DFT results

O₈Si₃Sn (C2)
functional: rigid-ion Morse (force field)
shear modulus (Hill average): 21.67 GPa
Young's modulus (Hill average): 37.71 GPa

Al₃CuPt (P3m1)
functional: EAM (force field)
remark: doubtful: it relaxed to a cell whose proportions differ from the given one's by over 8%
shear modulus (Hill average): 12.61 GPa
Young's modulus (Hill average): 36.09 GPa
elastic constant C11: 108.5 GPa
elastic constant C12: 99.77 GPa
elastic constant C13: 59.98 GPa
elastic constant C33: 130.8 GPa

MgZr2N3Br (P4/mmm)
functional: PET-OMAD-S (machine-learned potential)
shear modulus (Hill average): 74.77 GPa
Young's modulus (Hill average): 190.4 GPa
elastic constant C11: 329.8 GPa
elastic constant C12: 99.51 GPa
elastic constant C13: 50.45 GPa
elastic constant C33: 232.4 GPa

CdMg₃S₂Se₂ (P3m1), pressurized to 8 GPa
functional: r2SCAN meta-GGA
shear modulus (Hill average): 11.75 GPa
Young's modulus (Hill average): 33.71 GPa
elastic constant C11: 102.8 GPa
elastic constant C12: 80.81 GPa
elastic constant C13: 71.14 GPa

Ca2FeNbO6 (Pmm2)
functional: PET-OMat-S (machine-learned potential)
shear modulus (Hill average): 41.67 GPa
Young's modulus (Hill average): 109.0 GPa
Poisson's ratio (Hill average): 0.308
longitudinal speed of sound in a polycrystal: 6.010 km/s
transverse speed of sound in a polycrystal: 3.164 km/s
elastic Debye temperature: 448.4 K

NiW (P4/mmm)
functional: PET-OMat-S (machine-learned potential)
shear modulus (Hill average): 89.34 GPa
Young's modulus (Hill average): 238.6 GPa
Poisson's ratio (Hill average): 0.336
longitudinal speed of sound in a polycrystal: 4.894 km/s
transverse speed of sound in a polycrystal: 2.435 km/s
elastic Debye temperature: 342.8 K

hcp Ag
functional: PET-OMAD-S (machine-learned potential)
shear modulus (Hill average): 40.89 GPa
Young's modulus (Hill average): 109.6 GPa
elastic constant C11: 174.0 GPa
elastic constant C12: 89.49 GPa
elastic constant C13: 80.68 GPa
elastic constant C33: 183.3 GPa
experimental value: Ag (Fm-3m): shear modulus = 29 GPa (polycrystal, cast block, average over directions, torsion), Young's modulus = 75 GPa (annealed)

Hf₃N₈Si₃ (P6̄)
functional: MACE-MPA-0 (machine-learned potential)
shear modulus (Hill average): 18.59 GPa
Young's modulus (Hill average): 53.41 GPa
elastic constant C11: 166.3 GPa
elastic constant C12: 156.0 GPa
elastic constant C13: 91.55 GPa
elastic constant C33: 251.4 GPa

Eu₂STe (R3̄m)
functional: PET-OMat-S (machine-learned potential)
shear modulus (Hill average): 28.62 GPa
Young's modulus (Hill average): 69.89 GPa
elastic constant C11: 76.98 GPa
elastic constant C12: 18.22 GPa
elastic constant C13: 29.36 GPa
elastic constant C33: 68.23 GPa

Sr2HfTiO6 (Amm2)
functional: DFT (PBE)
shear modulus (Hill average): 70.84 GPa
Young's modulus (Hill average): 179.7 GPa
Poisson's ratio (Hill average): 0.268
longitudinal speed of sound in a polycrystal: 6.043 km/s
transverse speed of sound in a polycrystal: 3.402 km/s

Al₉MoTaTi (Fmm2)
functional: PET-OMat-S (machine-learned potential)
shear modulus (Hill average): 90.02 GPa
Young's modulus (Hill average): 217.8 GPa
Poisson's ratio (Hill average): 0.210
longitudinal speed of sound in a polycrystal: 6.979 km/s
transverse speed of sound in a polycrystal: 4.229 km/s
elastic Debye temperature: 556.8 K

CeB6 (Pm-3m)
functional: DFT-LDA
shear modulus (Hill average): 128.2 GPa
Young's modulus (Hill average): 313.3 GPa
elastic constant C11: 523.8 GPa
elastic constant C12: 19.76 GPa
elastic constant C44: 78.60 GPa
largest spin moment on one atom: 0.507 μB
experimental value: C11 = 473 GPa (CsCl-type), C12 = 16 GPa (experiment of Lüthi et al. 1984), C44 = 81 GPa (experiment of Lüthi et al. 1984), ordered moment = 0.7 μB (CaB6 type, for Ce, 1.3 K)

Si₄Ti₃Zr (Cmc2₁)
functional: PET-OMat-S (machine-learned potential)
shear modulus (Hill average): 89.41 GPa
Young's modulus (Hill average): 221.7 GPa
Poisson's ratio (Hill average): 0.240
longitudinal speed of sound in a polycrystal: 7.553 km/s
transverse speed of sound in a polycrystal: 4.417 km/s
elastic Debye temperature: 582.1 K

KAlO2 (Fd-3m)
functional: WC
shear modulus (Hill average): 36.07 GPa
Young's modulus (Hill average): 95.98 GPa
elastic constant C11: 111.5 GPa
elastic constant C12: 85.70 GPa
elastic constant C44: 69.52 GPa

In4GaAlN6 (P3m1)
functional: GFN1-xTB (tight binding)
shear modulus (Hill average): 32.25 GPa
Young's modulus (Hill average): 85.52 GPa
elastic constant C11: 126.3 GPa
elastic constant C12: 58.85 GPa
elastic constant C13: 54.83 GPa
elastic constant C33: 147.6 GPa

CdSSe₃Zn₃ (R3m)
functional: SevenNet-l3i5 (machine-learned potential)
shear modulus (Hill average): 18.99 GPa
Young's modulus (Hill average): 51.19 GPa
elastic constant C11: 86.31 GPa
elastic constant C12: 42.84 GPa
elastic constant C13: 38.76 GPa
elastic constant C33: 90.57 GPa

As₃In₆PSb₂ (Pmm2)
functional: PET-MAD-S 1.6+D3(BJ) (machine-learned potential)
shear modulus (Hill average): 24.35 GPa
Young's modulus (Hill average): 63.60 GPa
Poisson's ratio (Hill average): 0.306
Vickers hardness (empirical estimate): 3.677 GPa
longitudinal speed of sound in a polycrystal: 3.953 km/s
transverse speed of sound in a polycrystal: 2.091 km/s

cubic BiNa₃
functional: DFT-LDA
shear modulus (Hill average): 11.37 GPa
Young's modulus (Hill average): 29.23 GPa
elastic constant C11: 26.70 GPa
elastic constant C12: 20.76 GPa
elastic constant C44: 25.38 GPa
Poisson's ratio (Hill average): 0.286

SSeV₂ (Imm2)
functional: PET-MAD-S 1.6 (machine-learned potential)
shear modulus (Hill average): 79.46 GPa
Young's modulus (Hill average): 201.9 GPa
Poisson's ratio (Hill average): 0.271
longitudinal speed of sound in a polycrystal: 6.418 km/s
transverse speed of sound in a polycrystal: 3.599 km/s
elastic Debye temperature: 490.1 K

GeSiSn₂ (P2₁/m)
functional: MACE-MPA-0 (machine-learned potential)
shear modulus (Hill average): 18.86 GPa
Young's modulus (Hill average): 50.50 GPa
Poisson's ratio (Hill average): 0.339
Vickers hardness (empirical estimate): 2.848 GPa
longitudinal speed of sound in a polycrystal: 3.931 km/s
transverse speed of sound in a polycrystal: 1.942 km/s

LiScF4 (R-3m)
functional: DFT (PBE)
shear modulus (Hill average): 33.48 GPa
Young's modulus (Hill average): 86.61 GPa
elastic constant C11: 146.2 GPa
elastic constant C12: 59.64 GPa
elastic constant C13: 42.56 GPa

AlN₂Y (P4/mmm), pressurized to 3 GPa
functional: DFT-LDA
shear modulus (Hill average): 153.8 GPa
Young's modulus (Hill average): 370.6 GPa
elastic constant C11: 414.3 GPa
elastic constant C12: 96.39 GPa
elastic constant C13: 112.3 GPa

CrMoC2 (P4/mmm)
functional: PET-OMat-S (machine-learned potential)
shear modulus (Hill average): 127.5 GPa
Young's modulus (Hill average): 326.3 GPa
elastic constant C11: 402.2 GPa
elastic constant C12: 203.1 GPa
elastic constant C13: 117.7 GPa
elastic constant C33: 539.5 GPa

Ge₄Ni₂PtRu (Pm)
functional: PET-OMat-S (machine-learned potential)
shear modulus (Hill average): 60.42 GPa
Young's modulus (Hill average): 159.7 GPa
Poisson's ratio (Hill average): 0.321
longitudinal speed of sound in a polycrystal: 4.817 km/s
transverse speed of sound in a polycrystal: 2.471 km/s
elastic Debye temperature: 335.9 K